Simulation summary

Within PBEsol+DMFT, B2 MnNi ((001) plane strained biaxially by +1%, remaining dimensions unchanged) is found to have a calculated band gap E_g of 0.0 eV. Measurements on unstrained MnNi (L1_0, P4/mmm) find a band gap of 0 eV (a metal, no gap).
Mn2NbSc in P4/mmm, tetragonal was studied in MGGAC, where its calculated band gap E_g equals 0.0 eV.
CaPd5 in F-43m was studied in HSE06, where its calculated band gap E_g equals 0.0 eV.
Within HSE06@PBE, SnClI in Pnma, orthorhombic (uniaxial strain ∥ [010]: +1%) is found to have a calculated band gap E_g of 3.1 eV.
Within PBEsol, Ti6ZrHfN8 in Fmmm, orthorhombic (shear strain of +4.5% between the [100] and [010] directions) is found to have a calculated band gap E_g of 0.0 eV.
Al2Te3 in I41md (+3.6% uniaxial strain along [110], other dimensions held) was studied in LDA, where its calculated band gap E_g equals 1.7 eV. Measurements on unstrained Al2Te3 (phase not stated) find a band gap of 2.5 eV.
Within GFN1-xTB (tight binding), zinc-blende SiGe in F-43m (-3.6% uniaxial strain along [001]) (remark: doubtful: the gap is so narrow that the bands may be crossed or inverted) is found to have a calculated band gap E_g of 0.0 eV. In the lab, Si0.5Ge0.5 (alloy, amorphous) shows an optical gap of 1.45 eV (film, hydrogenated a-Si,Ge:H, about 50 at.% Ge, glow discharge, Tauc plot).
Within HSE06, Ba2GaFe3O8 in P3 (remark: not the ground state) is found to have a calculated band gap E_g of 3.1 eV.
Within LDA, Pb4Se3Te in Cm, monoclinic (remark: doubtful: the gap is so narrow that the bands may be crossed or inverted) is found to have a calculated band gap E_g of 0.0 eV.
Within GW (G₀W₀@r2SCAN), C4H12Br4FeP in F-43m (at 1.5 GPa) is found to have a calculated band gap E_g of 4.1 eV.
graphite (C) in P63/mmc (+3% shear strain between [11-20] and [0001]) was studied in vdW-DF3-opt2, where its calculated band gap E_g equals 0.0 eV. Experiment gives unstrained C (graphite, P63/mmc) a band gap of 0.0 eV (0 K).
Ba4SrCdN2Bi2 in Cmmm, orthorhombic was studied in HSE06, where its calculated band gap E_g equals 0.4 eV.
Within r2SCAN+D3(BJ), In5Ga3Se7S in P3m1 (+0.8% biaxial strain in the (0001) plane) is found to have a calculated band gap E_g of 0.7 eV.
Within HSEsol, RbTaI6 in R-3m is found to have a calculated band gap E_g of 1.8 eV.
Within LDA, CoMo2Ti in Imm2, orthorhombic (udud magnetic order) is found to have a calculated band gap E_g of 0.0 eV.
Within HSE06, WMoSi4 in P4/nmm, tetragonal (+2% (001) biaxial strain) is found to have a calculated band gap E_g of 0.0 eV.
Al5Sr4Si in Amm2, orthorhombic was studied in HSE06, where its calculated band gap E_g equals 0.0 eV.
Within sX-LDA, Ta3Sc in Fm-3m, cubic is found to have a calculated band gap E_g of 0.0 eV.
Hg4PbMg2Se7 in R3m, rhombohedral was studied in HSE06, where its calculated band gap E_g equals 0.7 eV.
ZnCd4SeTe4 in I-4m2, tetragonal was studied in r2SCANh, where its calculated band gap E_g equals 1.7 eV.
SnZn2SiP4 in I-4, tetragonal was studied in r²SCAN, where its calculated band gap E_g equals 1.5 eV.
Within r2SCAN+rVV10, C5H8Te3 in C2/c, monoclinic (4 GPa) is found to have a calculated band gap E_g of 0.6 eV.
Within r²SCAN, Bi3InAg2 in Amm2, orthorhombic (+1% (001) biaxial strain) is found to have a calculated band gap E_g of 0.0 eV.
Within HSE06, Bi2CaS4 in I422, tetragonal (in the CaIn2S4 lattice) is found to have a calculated band gap E_g of 0.0 eV.
Sc4SnGeSe2 in P2/m was studied in vdW-DF3-opt2, where its calculated band gap E_g equals 0.0 eV.
rock-salt PbSe in Fm-3m (at 2 GPa) was studied in MGGAC, where its calculated band gap E_g equals 0.7 eV. Measurements on PbSe (Fm-3m) at ambient pressure find a band gap of 0.27 eV (powder, diffuse reflectance).
Within HSE06, alpha-Pt2Si is found to have a calculated band gap E_g of 0.0 eV.
FeRuSrO6 in P-31c, trigonal (-4.5% (0001) biaxial strain) was studied in HSE06, where its calculated band gap E_g equals 1.8 eV.
Within vdW-DF2, Ge2SeTe in Cm (remark: doubtful: so small a gap may close between the k-points) is found to have a calculated band gap E_g of 0.1 eV.
TiErSi in P4/nmm, tetragonal (+1.6% (110) biaxial strain) was studied in HSEsol, where its calculated band gap E_g equals 0.0 eV.
Al2ZnO4 spinel in Fd-3m, cubic (uniaxial strain ∥ [110]: +0.5%) was studied in PBEsol, where its calculated band gap E_g equals 3.9 eV.
Within M06-SX, Ga5InTe3Se3 in Cm, monoclinic ((001) plane strained biaxially by +1%, remaining dimensions unchanged) is found to have a calculated band gap E_g of 1.8 eV.